DFT results

DFT-PBEsol gives Heusler TiFe2Sn a V/N of 13.2 Å3/atom. Measurements on it find a volume of 13.96 Å³/atom (diffraction). LAK predicts that CaLaBiTe in R3m, rhombohedral has a theoretical lowest direct bandgap of 1.171 eV. hybrid DFT (HSE06) gives Tl2PtIBr5 in I4mm, tetragonal a theoretical lowest direct bandgap of 1.665 eV. vdW-DF3-opt1 gives 1T-hafnium(IV) selenide in P-3m1, trigonal a V/N of 24.6 Å3/atom. DFT (r2SCAN) predicts that Ba2Cu3S5 in Cmmm, orthorhombic has a V/N of 24.0 Å3/atom. PET-MAD-S 1.6 (machine-learned potential) gives Ga5As4Sb in I-4m2 a V/N of 24.0 Å3/atom. Tersoff (force field) predicts that ordered Ge0.25Si0.75 in I-42d, tetragonal (+3% axial strain along [100] at fixed cross-section) has a strain-induced change in total energy of 7.996 meV/atom and an axial stress under uniaxial loading (tensile positive) of 4.080 GPa. GFN1-xTB (tight binding) predicts that ordered Ge0.5Si0.5C in R3m, rhombohedral has a theoretical band-gap energy of 0.72 eV. DFT (r2SCAN) gives Ti4GaSn in P-6m2 (-1.5% biaxial strain in the (11-20) plane) a lowest q = 0 optical phonon frequency ν_opt (minus sign if imaginary) of 89.80 cm^-1. DFT (r2SCAN) predicts that Hg2Mg3S3Te2 in R3m, rhombohedral (remark: without LO-TO splitting) has an ω_max(Γ) of 370 cm^-1. DFT-PBEsol gives Sc2HgIn in Fm-3m, cubic a formation enthalpy of -0.52 eV per atom. LDA+U gives PbInFeF6 in P3m1 a theoretical band-gap energy of 0.85 eV.